First-principles data

At the PBE+U level, monoclinic TlV3O2F6 in P21/c shows a lattice constant a of 5.845 Å, a lattice constant b of 5.177 Å, a lattice constant c of 10.83 Å and a β of the conventional cell of 98.80 °.

At the r2SCAN level, trigonal ordered Zr0.5Ti0.5SSe in P-3m1 (remark: doubtful) shows a density of states within about 0.2 eV of the Fermi level of 0.165 states/eV per atom.

At the PBE level, In4PAsSb2 in P1 shows a formation energy of -0.15 eV per atom.

According to HSE06@PBE, InGa2P3 in I-4m2 (-3.6% uniaxial strain along [100]) has a calculated smallest direct gap of 1.831 eV.

At the PBEsol level, purple plague (AuAl2) shows a density of 7.672 g/cm³, a mean distance to the nearest neighbour of 2.603 Å, a lattice constant a of 6.012 Å and a mean distance from the Al site to its 4 nearest neighbours of 2.603 Å. Experiment gives it a density of 7.71 g/cm³ (fcc, X-ray density from lattice constant) and a = 6.01 Å (fluorite type).

According to PBEsol, inverse spinel MgIn2O4 in Imma has a density of 6.005 g/cm³, a mean distance to the nearest neighbour of 2.092 Å, a lattice constant a of 6.242 Å, a lattice constant b of 6.362 Å, a lattice constant c of 8.855 Å and a mean distance from the In site to its first shell of neighbours of 2.131 Å.

According to PBEsol, cubic Pt2ReGa intermetallic in Fm-3m has a density of states within about 0.2 eV of the Fermi level of 1.153 states/eV per atom and a mean Fermi velocity of 2.907 10⁵ m/s.

At the LDA level, hexagonal molybdenum phosphide MoP in P-6m2 (uniaxial strain ε = +3.6% along [11-20]) shows a calculated band gap of 0.00 eV. In experiments on unstrained MoP (P-6m2), the band gap is 0 eV (a metal, no gap).

According to PBEsol, Cs2NaBiCl6 in P4/mmm (at 8 GPa) has a hole mass (harmonic mean over directions) of 0.436 m_e.

According to PET-OMat-S (machine-learned potential), tetragonal lanthanum manganese chromium germanide LaMnCrGe2 in I-4m2 (remark: not the ground state) has an elastic constant C44 of 65.99 GPa, a Poisson's ratio (Hill average) of 0.221, a longitudinal speed of sound in a polycrystal of 4.622 km/s, a transverse speed of sound in a polycrystal of 2.768 km/s and an elastic Debye temperature of 342.2 K.

According to r2SCAN, Ba4Ni6SO16 in Fmm2 has a net magnetic moment of 0.00 μB per atom.

According to PBE, Rb2S3 in Cmc21 (+0.5% biaxial strain in the (100) plane) has a volume of 32.3 Å³ per atom. When unstrained Rb2S3 (Cmc21) is measured, the volume is 30.28 Å³/atom (diffraction).

At the PBE level, trigonal InBP2 in P3m1 shows a volume of 18.4 Å³ per atom.

At the WC level, MgAl in Fd-3m shows a density of states within about 0.2 eV of the Fermi level of 0.420 states/eV per atom and a mean Fermi velocity of 9.973 10⁵ m/s.

At the GFN1-xTB (tight binding) level, hexagonal Ru9Rh intermetallic in P-6m2 ((0001)-plane biaxial strain: -1%) shows a volume of 13.9 Å³ per atom.

At the PBE0 level, tetragonal BAlSb2 in P-4m2 (+2.4% uniaxial deformation along [110], cell otherwise fixed) (remark: doubtful: the step to a band edge, which was taken from another method's bands, may not hold here) shows a calculated band gap of 0.00 eV.

According to PBEsol, YSc2AlN4 in I4/mmm (+1% uniaxial strain along [100]) has a calculated band gap of 0.26 eV.

According to GFN1-xTB (tight binding), CuPt-ordered In0.5Ga0.5P ((10-10)-plane biaxial strain: -3.6%) has a volume of 23.1 Å³ per atom.

According to GFN1-xTB (tight binding), trigonal Al6P5As in P3m1 has a lowest optical phonon at the zone centre (negative if imaginary) of 47.29 cm⁻¹.

According to CHGNet 0.3.0 (machine-learned potential), hexagonal Y2O3 in P-3m1 ((10-10)-plane biaxial strain: -2%) has a lowest optical phonon at the zone centre (negative if imaginary) of 125.1 cm⁻¹.

At the SevenNet-0 (machine-learned potential) level, Be4CdS5 in I-4m2 (remark: without LO-TO splitting) shows a highest zone-center phonon frequency of 597 cm⁻¹.

At the PET-MAD-S 1.6 (machine-learned potential) level, tetragonal SrMg2In intermetallic in P4/mmm (remark: doubtful: it relaxed to a cell whose proportions differ from the given one's by over 8%) shows a lowest optical phonon at the zone centre (negative if imaginary) of 89.21 cm⁻¹.

At the PBE level, monoclinic BaZnOSe in Pm ((001)-plane biaxial strain: +1.5%) shows a longest distance from Zn to its first shell of neighbours of 2.029 Å and a strain normal to the (001) plane of -1.552 %.

According to PBEsol, trigonal ordered Mg0.5Zn0.5O in P-3m1 (uniaxial strain ε = +2.4% along [11-20]) has a volume of 9.6 Å³ per atom.